First-principles data

Calculations on FeAuF6 in R-3 with HSE06 yield a volume of 14.6 Å³ per atom.
Calculations on trigonal Ni2AlFe3 in P3m1, trigonal with r2SCAN (remark: without LO-TO splitting) yield a top optical phonon of 362 cm⁻¹.
Calculations on monoclinic La6AsP3Se2 in C2, monoclinic (biaxially strained by +0.8% in the (100) plane) with r2SCAN yield a volume of 28.6 Å³ per atom.
With LDA, we obtain for delafossite ScCuO2 in R-3m (-3.6% uniaxial strain along [0001]) a calculated band gap of 2.24 eV. Experiment gives unstrained ScCuO2 (3-layer polytype, R-3m) an optical gap of 3.88 eV (powder, UV-vis absorption spectra).